Simulation summary

Rb<sub>10</sub>Cd<sub>3</sub>O<sub>8</sub> (rubidium cadmium oxide) (space group Cm, monoclinic) was studied in DFT-r2SCAN, where its volume per atom equals 22.2 Å3/atom.
When Li2NaPO4 (Pnma) is measured, the volume is 10.57 Å³/atom (diffraction). Within DFT-r2SCAN, Li<sub>2</sub>NaPO<sub>4</sub> (space group Cmc2<sub>1</sub>, orthorhombic) is found to have a volume per atom of 10.2 Å3/atom.